DFT results

[r2SCAN+rVV10] BaCuCmSe3 (Cmcm): V/N = 26.2 Å³/atom
[r2SCAN] SrZnAl (No. 64): V/N = 26.1 Å³/atom
[r2SCAN+rVV10] La3AsTe2 (C2/m): V/N = 32.3 Å³/atom
[r2SCAN+rVV10] SrMgSb2 (P4/nmm): V/N = 29.6 Å³/atom
[r2SCAN+U] Y2Co2O7 (No. 148): V/N = 10.8 Å³/atom
[r2SCAN] Ti6Si2S (No. 189): V/N = 15.1 Å³/atom
[r2SCAN] CeMgPdSi2 (I-4m2): V/N = 18.7 Å³/atom
[r2SCAN+U] tetragonal manganese(II) metasilicate garnet: V/N = 10.1 Å³/atom; vs expt.: MnSiO3 (P-1): volume 11.60 Å³/atom (diffraction)
[r2SCAN+U] LiCeIn2Cl6 (No. 12): V/N = 28.3 Å³/atom
[r2SCAN+U] Sr3Cu2O4F2 (I4/mmm): V/N = 13.8 Å³/atom
[r2SCAN] Sc2TiNbGe2 (No. 115): V/N = 18.7 Å³/atom
[r2SCAN] Y2AgGe (No. 11): V/N = 24.0 Å³/atom